| crystal | symmetry | system | functional | remark | result | expt. |
|---|---|---|---|---|---|---|
| 1T-TiSe2 | P-3m1 | sheet, 1 layer | LDA | - | energy of cleavage 0.30 J/m^2 | - |
| B1 lanthanum monoselenide | - | - | PBEsol | - | cell volume per atom 27.3 Å³/atom | volume = 27.82 Å³/atom (diffraction) |
| ordered NiGe$_{0.5}$Si$_{0.5}$ | No. 31 | (010) surface, 15.7-Å-thick slab | PBEsol | - | near-Fermi-level density of states (DOS, window half-width ≈ 0.2 eV) 0.423 states/eV per atom | - |
| InGa$_2$AlS$_6$ | No. 146 | neutral S monovacancy (site 2 of 2), 30 atoms per supercell, pure elements as reference | rev-vdW-DF2 | doubtful: it includes the strain energy of another functional's geometry | defect formation energy 2.04 eV | - |
| germanium(II) telluride | - | Sb incorporated on the Ge sublattice in a sheet, 12.5% Sb doping | PBEsol | - | computed largest spacing between adjacent energy levels near the Fermi level 0.451 eV; computed highest occupied to lowest unoccupied eigenvalue gap 0.000 eV | - |
| PdTeSe | P3m1 | - | LDA | - | near-Fermi-level density of states (DOS, window half-width ≈ 0.2 eV) 0.434 states/eV per atom; average Fermi velocity 5.916 10⁵ m/s | - |
| Sr2VO4 | - | (001) film, about 13 Å thick | HSE06 | - | maximum spin magnetic moment on a single atom 0.796 μ_B | - |
| Mg$_2$SnSiN$_4$ | No. 7 | - | PBEsol | - | bulk modulus K 148 GPa | - |
| Ge$_2$BiSb$_3$Te$_8$ | No. 8 | - | MACE-MPA-0 (machine-learned potential) | doubtful: it includes the strain energy of another functional's geometry | formation energy -0.16 eV/atom | - |
| Bi2Sb2S3Te3 | - | Pb substituting for Sb (site 1 of 2) in a sheet, 1 in 4 | PET-OMat-S (machine-learned potential) | - | ΔE$_{sub}$ -0.20 eV | - |
| CuBS$_2$ | No. 122 | - | r2SCAN | - | computed largest spacing between adjacent energy levels near the Fermi level 1.963 eV; computed highest occupied to lowest unoccupied eigenvalue gap 1.963 eV | optical gap = 3.61 eV (at an unstated temperature, by diffuse reflectance, on a powder) |
| Cs$_3$KAg$_2$Bi$_2$ | No. 6 | - | PBE | - | CBM effective mass 0.18 m_e | - |
| Ti$_2$CrN$_3$ | No. 71 | (010) surface, 6.3-Å-thick slab | PBE | - | surface energy 1.09 J/m^2 | - |
| ilmenite-type magnesium metagermanate | - | (0001) surface, 13.8-Å-thick slab | PBE+rVV10L | - | ionization potential 5.82 eV | - |
| cubic diamond (carbon) | - | (111) surface, H-capped slab of thickness 8.2 Å | rev-vdW-DF2 | - | computed E$_g$ (direct) 2.577 eV | bulk C (Fd-3m): smallest direct gap = 7.3 eV (ultraviolet reflectance with Kramers-Kronig analysis) |
| HgZnSSe | P3m1 | - | MACE-MPA-0 (machine-learned potential) | - | cell volume per atom 25.2 Å³/atom | - |
| BaAg$_2$As$_2$ | No. 139 | (100) surface, 6.7-Å-thick slab | PET-MAD-S 1.6 (machine-learned potential) | - | surface energy 0.83 J/m^2 | - |
| MoIr$_3$ | No. 221 | - | PBEsol | - | cell volume per atom 14.3 Å³/atom | MoIr3 (P63/mmc): volume = 14.29 Å³/atom (diffraction) |
| beta-MoSi2 | P6222 | neutral Mo vacancy, 27-atom cell, Si-rich | PBE | - | defect formation energy 1.57 eV | - |
| ordered NbMo$_{1.5}$W$_{0.5}$ | No. 156 | - | LDA | - | near-Fermi-level density of states (DOS, window half-width ≈ 0.4 eV) 0.546 states/eV per atom; mixing enthalpy with respect to P-3m1 NbMo$_2$ and P-3m1 NbW$_2$ 0.355 meV per atom | - |
| Fe2Co2PtNi | P4mm | neutral Co vacancy (13-fold site), 24-atom cell, from the pure elements | PBE | - | defect formation energy 1.10 eV | - |
| WMoSSe$_3$ | No. 156 | neutral W monovacancy, 24-atom simulation cell, -2% equibiaxial strain parallel to (0001) | PBE+D3(BJ) | doubtful: the moment doesn't fit the electron count, so bands are partly filled on this k-mesh | net μ$_{spin}$ per cell 1.126 μ_B; maximum spin magnetic moment on a single atom 0.167 μ_B | - |
| SrMg2Bi2 | P-3m1 | neutral Mg interstitial, 30-atom cell | PBE+D3 | - | maximum spin magnetic moment on a single atom 0.000 μ_B | - |
| Ca4Te3Se | Pm-3m | neutral Se vacancy, 32-atom cell | PBEsol | - | mean outward displacement of first-shell atoms from the defect site 0.219 angstrom; largest host-atom relaxation distance 0.219 angstrom | - |